First-principles data

[GGA-PBEsol] Ru2Nb2CN [Imma]: S-wave velocity of the polycrystalline material = 4.210 km s⁻¹, Debye temperature from elastic constants = 610.4 K
[r²SCAN+rVV10] digallium pentatelluride [I4/m], Ga-site Al, 1 of 16 replaced: theoretical largest energy gap near the Fermi level = 1.175 eV, theoretical energy gap between occupied and unoccupied states = 1.175 eV; vs experimental value: Ga2Te5 (I4/m): smallest direct gap = 1.36 eV (film, optical absorption corrected for scattering)
[PBEsol+DMFT] MnPbMg2O6 [R3], Mg-site Sb (site 1 of 2), 1 of 8 replaced: largest local d moment surviving at long times in the paramagnet = 3.254 Bohr magnetons, max. d-shell μ_inst = 3.442 Bohr magnetons
[GGA-PBEsol] AlV4C2P [P-6m2], (11-20) slab, 4.4 Å slab: theoretical band gap = 0.00 eV